Task: estimate the GGA-PBEsol result for FeAsS (iron arsenic sulfide) in P21/c (+2.25% shear strain between [100] and [010]).
Answer: E_strain 3.106 meV atom⁻¹ and shear stress 3.184 GPa

Q: What does r²SCAN give for TaW2 in Fmmm?
A: The density of states within about 0.2 eV of the Fermi energy is 0.433 states/eV per atom and the avg. Fermi velocity vF is 7.677 10⁵ m/s.

Q: What does r²SCAN give for Ni2Zn2SbAs in P4mm?
A: The density of states within about 0.2 eV of the Fermi energy is 0.392 states/eV per atom.

Q: What does GW (G₀W₀@PBEsol) give for GeTiO4 in Cmmm (on the lattice of GeSiO4)?
A: The calculated smallest valence-to-conduction band gap at the same k-point is 3.345 eV.

Q: What does r²SCAN give for WCo2 in P-3m1 (on the lattice of WMo2)?
A: The net spin moment is 1.2 μ_B/atom.

Q: What does GGA-PBE give for Zr3Si3N8 in Pm?
A: The D_calc is 4.034 g/cm³, the mean NN distance is 1.833 Å, the unit-cell edge length a is 8.209 Å, the lattice constant b is 3.176 Å, the c-axis length is 8.315 Å and the β angle of the conventional unit cell is 116.8 °.

Task: estimate the r²SCAN+rVV10 result for InAl2N3 in Cmc21 (+1.5% uniaxial strain along [001], other dimensions held).
Answer: electron effective mass m* 0.25 m_e

Task: estimate the PET-OMat-S+D3(BJ) (machine-learned potential) result for Cs2YAgCl6 in I4/mmm.
Answer: atomic volume 31 Å^3/atom

Q: What does r²SCAN give for Li2Mn3GaO8 in R-3m (at 8 GPa)?
A: The net spin moment is 0.6 μ_B/atom.

Q: What does PET-MAD-S 1.6 (machine-learned potential) give for B1 lithium chloride (-2% biaxial strain in the (001) plane)?
A: The atomic volume is 16 Å^3/atom.
As measured, unstrained LiCl (Fm-3m) has a volume of 17.00 Å³/atom (diffraction).

Task: estimate the GGA-PBE result for Lu2VAl8 in P4/mmm.
Answer: unit-cell edge length a 4.162 Å and c-axis length 11.64 Å

Task: estimate the GGA-PBE result for VTaC2 in P-6 (-2.4% biaxial strain in the (11-20) plane).
Answer: atomic volume 11 Å^3/atom

Task: estimate the LDA result for MoSSe in P3m1.
Answer: orientationally averaged effective hole mass (harmonic average) 0.807 m_e

Task: estimate the RPBE result for rock-salt InN in Fm-3m.
Answer: density of states within about 0.2 eV of the Fermi energy 0.020 states/eV per atom, Voigt–Reuss–Hill shear modulus 87.72 GPa, aggregate Young's modulus Y (VRH) 219.5 GPa, single-crystal elastic constant C11 228.6 GPa, single-crystal elastic constant C12 106.2 GPa and single-crystal elastic constant C44 111.7 GPa

Task: estimate the r²SCAN+rVV10 result for TiNiAl4 in Amm2 (+3% shear strain between [100] and [001]).
Answer: calculated electronic band gap 0.0 eV

Q: What does r²SCAN give for Sr2SbCoO5 in Ima2?
A: The net spin moment is 0.0 μ_B/atom.

Task: estimate the GGA-PBE result for Li4AuInGe2 in R-3m.
Answer: density of states within about 0.2 eV of the Fermi energy 0.311 states/eV per atom

Q: What does HSE06@PBE give for ZnSiO3 (zinc metasilicate) in Ibam?
A: The calculated smallest valence-to-conduction band gap at the same k-point is 5.453 eV.

Task: estimate the PET-OMat-S (machine-learned potential) result for ZnAl2SnN4 in Pm.
Answer: enthalpy of formation -0.7 eV atom⁻¹

Q: What does GGA-PBEsol give for Mg3CuZn2O6 in P3m1 (remark: doubtful)?
A: The density of states within about 0.4 eV of the Fermi energy is 0.236 states/eV per atom and the degree of spin polarisation around EF is -34.65 %.

Task: estimate the PET-OMAD-S (machine-learned potential) result for wurtzite copper(I) bromide.
Answer: atomic volume 22 Å^3/atom
As measured, it has a volume of 23.77 Å³/atom (diffraction).

Task: estimate the GGA-PBE result for ordered Ge0.4Si0.6 in R-3m.
Answer: atomic volume 22 Å^3/atom

Task: estimate the r²SCAN result for CaMn2Sb2 in P-3m1 (-1.6% biaxial strain in the (0001) plane).
Answer: net spin moment 0.0 μ_B/atom

Task: estimate the GW (G₀W₀@PBE) result for w-BN in P63mc (+3% uniaxial strain along [0001]).
Answer: calculated electronic band gap 6.7 eV
In the lab, unstrained BN (phase not stated) shows a band gap of 6.4 eV (300 K, indirect).

Q: What does GGA-PBE give for cubic LaAlO3 in Pm-3m?
A: The frequency of the lowest Γ-point optical mode (negative values denote imaginary frequencies) is 134.7 cm⁻¹ and the mean high-frequency relative permittivity is 4.811.
Experimentally, LaAlO3 (phase not stated) has an electronic permittivity of 4.

Task: estimate the GW (G₀W₀@PBEsol) result for β-GaSe in P63/mmc.
Answer: calculated electronic band gap 1.7 eV
When it is measured, the band gap is 2.09 eV (hexagonal).

Task: estimate the SevenNet-l3i5 (machine-learned potential) result for ordered CdSe0.5Te0.5 in P3m1.
Answer: frequency of the lowest Γ-point optical mode (negative values denote imaginary frequencies) 30.28 cm⁻¹

Task: estimate the RPBE result for LaFe2P2 in I4/mmm.
Answer: density of states within about 0.2 eV of the Fermi energy 0.754 states/eV per atom

Q: What does PBE+U give for LiBaFeF6 in P-31c?
A: The net spin moment is 0.6 μ_B/atom.

Q: What does MACE-MPA-0 (machine-learned potential) give for YTaReZn in F-43m?
A: The isotropic aggregate VP is 4.075 km s⁻¹, the polycrystalline shear wave velocity is 1.858 km s⁻¹ and the Debye temperature ΘD from the average sound velocity is 238.8 K.

Q: What does GGA-PBE give for YAl3 in Fm-3m?
A: The atomic volume is 20 Å^3/atom.

Q: What does HSE give for ordered CdTe0.25Se0.25S0.5 in Cm?
A: The calculated electronic band gap is 1.1 eV.